TiSeS (space group No. 156) | r²SCAN+rVV10 | mean atomic volume 21 Å3/atom
In₄HgAs₅ (space group No. 82) | r²SCAN | mean atomic volume 28 Å3/atom
Sr3Cu4O8 (space group Ibam) | r²SCAN+U | mean atomic volume 14 Å3/atom
RuWTa₄ (space group No. 65) | r²SCAN | mean atomic volume 17 Å3/atom
Ag2NOF7 (space group P21) | r²SCAN+rVV10 | mean atomic volume 13 Å3/atom
TiIn₂Cu₂S₄ (space group No. 132) | r²SCAN+rVV10 | mean atomic volume 21 Å3/atom
Cu6Zn2Al (space group Immm) | r²SCAN | mean atomic volume 12 Å3/atom
copper titanate (CuTiO₃) (space group No. 14) | r²SCAN+U | mean atomic volume 10 Å3/atom
CdHgRbF₆ (space group No. 216) | r²SCAN | mean atomic volume 18 Å3/atom
InAs₃Te₆ (space group No. 8) | HSEsol | mean atomic volume 29 Å3/atom
In₈Au₅Cs₂ (space group No. 166) | r²SCAN | mean atomic volume 30 Å3/atom
Cs2SmReN4 (space group Pmn21) | r²SCAN | mean atomic volume 22 Å3/atom
Bi₃In₄ (space group No. 63) | r²SCAN+rVV10 | mean atomic volume 29 Å3/atom
NiMgO₂ (space group No. 141) | r²SCAN+U | mean atomic volume 9 Å3/atom
LiMgScWN4 (space group Pc) | r²SCAN | mean atomic volume 12 Å3/atom
PaLaO₄ (space group No. 123) | HSE | mean atomic volume 14 Å3/atom
Al₅Si₃ (space group No. 74) | r²SCAN | mean atomic volume 18 Å3/atom
Hf₂ScB₂N₂ (space group No. 194) | optB86b-vdW | mean atomic volume 11 Å3/atom
YSiS (space group No. 156) | r²SCAN | mean atomic volume 21 Å3/atom
Al₅SiAs₄ (space group No. 82) | r²SCAN | mean atomic volume 23 Å3/atom
Si₂AsP (space group No. 160) | r²SCAN+rVV10 | mean atomic volume 22 Å3/atom
AlCo₄Fe₅ (space group No. 38) | r²SCAN | mean atomic volume 11 Å3/atom
TaSnS₂ (space group No. 166) | r²SCAN | mean atomic volume 21 Å3/atom [lab value: TaSnS2 (P63/mmc): volume = 20.49 Å³/atom (diffraction)]
TlSbSe₂ (space group No. 166) | r²SCAN+rVV10 | mean atomic volume 28 Å3/atom [lab value: TlSbSe2 (Cmmm): volume = 28.21 Å³/atom (diffraction)]
ZrTaTe6 (space group Pm) | r²SCAN+D4 | mean atomic volume 29 Å3/atom
Pd₃CuO₄ (space group No. 65) | r²SCAN+rVV10 | mean atomic volume 12 Å3/atom
LaSrC₄ (space group No. 13) | r²SCAN | mean atomic volume 18 Å3/atom
Zr₂Sc₂YN₅ (space group No. 12) | r²SCAN | mean atomic volume 12 Å3/atom
Ni₂TiHf₃ (space group No. 227) | r²SCAN | mean atomic volume 17 Å3/atom
GaCuSiP₂S (space group No. 144) | r²SCAN+rVV10 | mean atomic volume 18 Å3/atom
Mn₂K₃O₈ (space group No. 160) | HSE | mean atomic volume 16 Å3/atom
In₄LiSe₅ (space group No. 164) | r²SCAN | mean atomic volume 29 Å3/atom